{"formula": "tetragonal KAgIn2Te4", "sg": "I-4", "xc": "GGA-PBE", "cell volume per atom [Å3/atom]": 39.9}
{"formula": "beta-SnSe", "xc": "GW (G₀W₀@PBE)", "remark": "doubtful", "computed minimum direct band gap [eV]": 0.561, "experiment": "SnSe (orthorhombic (GeS-type, Pnma)): smallest direct gap 1.07 eV (single crystal, 20 K, photoreflectance)"}